DFT results

ordered Hg0.8Zn0.2Te (11-20) surface in R3m, no. 160, 4.5 Å film; r2SCAN meta-GGA; ionization energy 5.3 eV
MgZn2S2Se (11-20) surface in P3m1, no. 156, 4.0 Å film; PW91; ionization energy 6.1 eV
WSTe in R3m, no. 160, 2D sheet, 2 layers; r²SCAN+D3(BJ) (remark: doubtful); ionization energy 3.1 eV
zinc tin antimonide (ZnSnSb2), slab model of the (110) surface, about 9 Å thick; DFT (PBE); ionization energy 4.3 eV
rutile tin(IV) oxide (100) surface, 4.8 Å film; DFT (PBEsol); ionization energy 8.1 eV; vs experimental value: SnO2 (rutile, P42/mnm): ionisation energy = 8.5 eV
silicon(IV) oxide (SiO2), slab model of the (110) surface, about 12 Å thick, with S for the outermost O; DFT (PBEsol); ionization energy 6.9 eV
orthorhombic ZnGeN2 in Pna21, (100) surface, 8.2 Å film; DFT (PBEsol); ionization energy 5.6 eV
CaCuP (11-20) surface in P6_3/mmc, no. 194, 6.1 Å film; r2SCAN meta-GGA; ionization energy 4.2 eV
CdZnSeTe (11-20) surface in R3m, no. 160, 8.8 Å film; DFT (PBE); ionization energy 5.5 eV
ordered MoSe0.5S1.5, 2D sheet; DFT-LDA (remark: doubtful); ionization energy 5.8 eV
InAl2BP4 (11-20) surface in P3m1, no. 156, 7.5 Å film; PBEsol+D3; ionization energy 5.3 eV
CdHg2Te3 (010) surface in Imm2, no. 44, 6.9 Å film; DFT (PBEsol); ionization energy 5.1 eV
SrCaSTe (11-20) surface in R3m, no. 160, 4.4 Å film; PW91; ionization energy 4.5 eV
brucite (MgH2O2), 2D sheet, 5 layers; PBE+D3; ionization energy 4.5 eV
wurtzite gallium monophosphide (10-10) surface, 6.7 Å film; DFT (PBE); ionization energy 5.3 eV; vs experimental value: GaP (F-43m): ionisation energy = 6.01 eV
Sc2SeS2, sheet; DFT (PBEsol); ionization energy 6.5 eV